With GW (G0W0@HSE06), we obtain for dilithium molybdate (Fd-3m, No. 227) a computed smallest direct gap of 6.823 eV.
With HSE06@PBE, we obtain for BiO6SbSr2 (C2/m, No. 12) a computed smallest direct gap of 3.825 eV.
Calculations on AsSe4Tl3Zn (P1, No. 1) with HSE06 hybrid DFT yield a computed smallest direct gap of 0.746 eV.
Calculations on a sheet of SnMoS4 (+3.2% biaxial strain in its plane) with DFT-LDA yield a computed smallest direct gap of 0.459 eV.
With DFT (PBEsol), we obtain for scheelite-type calcium molybdate a computed smallest direct gap of 3.367 eV. In the lab, it shows a band gap of 4.76 eV (single crystal, optical absorption edge).
Calculations on Ba2H2Se (I4/mmm, No. 139) (+1.6% uniaxial strain along [100], other dimensions held) with vdW-DF3-opt2 yield a computed smallest direct gap of 1.976 eV.
With r2SCAN meta-GGA, we obtain for AgSbSe2 (R-3m, No. 166) (remark: doubtful: the gap is so narrow that the bands may be crossed or inverted) a computed smallest direct gap of 0.765 eV.
Calculations on Ba4MgSi4Sr3 (Pm, No. 6) with r2SCAN0 yield a computed smallest direct gap of 1.291 eV.
With HSE06 hybrid DFT, we obtain for corundum-type Mg4O9Ta2 (P-3c1, No. 165) a computed smallest direct gap of 5.970 eV.
Calculations on zirconium(IV) sulfide (R-3m, No. 166) with DFT (PBEsol) yield a computed smallest direct gap of 1.465 eV.
Calculations on cadmium pyroniobate (C2/m, No. 12) (on the lattice of Ca2Nb2O7) with DD-PBE0 yield a computed smallest direct gap of 5.493 eV.
With HSE06 hybrid DFT, we obtain for AgBaO4Sb (P-42c, No. 112) a computed smallest direct gap of 3.051 eV and a median photon energy of the optical transitions of 9.754 eV.
With HSE06 hybrid DFT, we obtain for AlO6SbZn2 (R3, No. 146) a computed smallest direct gap of 3.922 eV and a m_h* (harmonic average over directions) of 2.803 mₑ.
With HSE06 hybrid DFT, we obtain for Bi3SbTe6 (R-3m, No. 166) a computed smallest direct gap of 0.691 eV.
Calculations on titanium triselenide (Cmcm, No. 63) (+1.2% biaxial strain in the (010) plane) with HSE06+D3(BJ) yield a computed smallest direct gap of 0.677 eV.
Calculations on BeS4Te2Zn5 (R3, No. 146) with HSE06 hybrid DFT yield a computed smallest direct gap of 2.214 eV and a median photon energy of the optical transitions of 6.681 eV.